Calculated properties

SnCu2Ag (Ama2), (100)-oriented surface, 6.7 Å film / PBEsol+D3(BJ) / mean density of states in a window of roughly ±0.2 eV centred on EF 0.405 states/eV per atom
beta-iron monoboride / PW91 / mean density of states in a window of roughly ±0.2 eV centred on EF 0.818 states/eV per atom / DOS spin polarization near EF -75.07 % / highest spin magnetic moment among all atomic sites 1.194 Bohr magnetons [experimental value: ordered moment = 1.1 μB (for Fe, 4 K, magnetisation)]